Computed values

When LaCrGe3 (P63/mmc) is measured, the saturation moment per atom is 0.25 μB (hexagonal). When LaCrGe3 in P63/mmc is calculated with LDA, the net magnetic moment μ is 0.24 μ_B/atom.
We ran PBE on Pd3PtAl3Ge in R3 (remark: doubtful: it includes the strain energy of another functional's geometry) and found that its mixing energy relative to Pd4Al3Ge and Pt4Al3Ge in the R3 structure is -15.25 meV per atom.
Measurements on GeTe (R3m) find an electron affinity of 4.2 eV (2e+20 carriers per cm³, from Al-Al2O3-GeTe junction, tunnelling). When the (11-20) surface plane of α-GeTe (slab thickness = 10.4 Å) is calculated with HSE06@PBE, the electron affinity is 4.00 eV.
When the Vac_Se⁰ defect (site 1 of 3) in Mo2SSe3 in P-6m2 (36-site supercell) is calculated with r²SCAN+D3(BJ), the mean outward relaxation of the nearest neighbours around the defect is -0.029 Å and the maximum atomic displacement in the host lattice is 0.047 Å.
When the (100) surface plane of LiAlBr4 in Cmmm (slab thickness = 16.8 Å) is calculated with PBEsol, the calculated smallest direct gap is 0.800 eV.
When the Vac_Te⁰ defect in a sheet of HfTe2 (Hf-rich environment, 36 atoms per supercell) is calculated with PET-OMat-S (machine-learned potential), the energy of formation is 0.75 eV.
We ran PBEsol on the (11-20) surface of InAlPAs in R3m (10.2 Å film) and found that its surface energy is 0.69 J/m^2.
When the (001) surface plane of CoRu in Cmcm (slab thickness = 5.9 Å) is calculated with PBEsol, the net magnetic moment μ is 0.59 μ_B/atom.
When the (10-10) surface plane of Ru2B3 in P63/mmc (slab thickness = 7.5 Å) is calculated with PET-MAD-S 1.6 (machine-learned potential), the surface energy is 2.87 J/m^2.
We ran PBE on Sr2ZrTiO6 in Fm-3m (remark: doubtful: the cell and its end members may not have kept one structure) and found that its mixing energy relative to SrTiO3 and SrZrO3 in the Pm-3m structure is 1.527 meV per atom.
When Ga substituting for Si in ZnCdGeSiO6 in R3 (1 in 4) is calculated with r2SCAN, the total magnetic moment per cell is 1 μ_B and the largest local magnetic moment (spin contribution) is 0.087 μ_B.
Experiment gives RhO2 (P42/mnm) a formation enthalpy of -244.9 kJ/mol, or -0.8462 eV/atom (powder, 298.15 K, solid-state EMF cell). When RhO2 in P42/mnm is calculated with PBE (remark: doubtful: it includes the strain energy of another functional's geometry), the formation enthalpy is -0.74 eV atom⁻¹.
When WMo3Te8 in Pm is calculated with PBE+D3(BJ), the formation enthalpy is -0.21 eV atom⁻¹.
Experimentally, bulk YTaO4 (C2/c) has an optical gap of 5.0 eV (single crystal, absorption edge from Tauc plots of polarized transmittance). We ran HSE06 on the (100) surface plane of YTaO4 in I-4m2 (slab thickness = 8.0 Å) and found that its calculated smallest direct gap is 5.446 eV.
We ran revTPSS on Pt3NiSi4 in Cm (remark: doubtful: it includes the strain energy of another functional's geometry) and found that its formation enthalpy is -0.67 eV atom⁻¹.
We ran PBE+D3(BJ) on H3OF in Pnma and found that its formation enthalpy is -1.36 eV atom⁻¹.
Measurements on CuInO2 (R-3m) find a volume of 13.60 Å³/atom (diffraction). When delafossite CuInO2 is calculated with PBEsol, the average volume per atom is 13.6 A^3/atom.
We ran PBE+D3 on the (100) surface of HInO2 in Pmn21 (6.7 Å film) and found that its ionisation energy is 6.68 eV.
Experiment gives GaP0.5As0.5 (alloy, F-43m) a smallest direct gap of 2.04 eV (polycrystal, 1e+17 carriers per cm³, 300 K, electroreflectance). When CuPt-ordered Ga2PAs in R3m is calculated with HSE06@PBE, the calculated smallest direct gap is 1.474 eV.
When the (100) surface plane of Ga3As2Sb in I-4m2 (slab thickness = 8.2 Å) is calculated with PBE, the ionisation energy is 4.63 eV.
We ran r2SCAN on Pa3Sb4 in I-43d and found that its electronic density of states near the Fermi level (within about 0.4 eV) is 2.265 states/eV per atom.
When Ga4Lu3InO12 in R3 is calculated with r2SCAN (remark: doubtful), the hole effective mass (harmonic mean over directions) is 3.107 m_0.
We ran MS2 on the (010) surface plane of RuNiGe2 in Pmn21 (slab thickness = 11.2 Å) and found that its calculated energy band gap is 0.00 eV.
When a (100) slab of RhGe (approximately 9 Å thick, with Sb on the outermost Ge sites) is calculated with WC, the electron work function is 4.51 eV.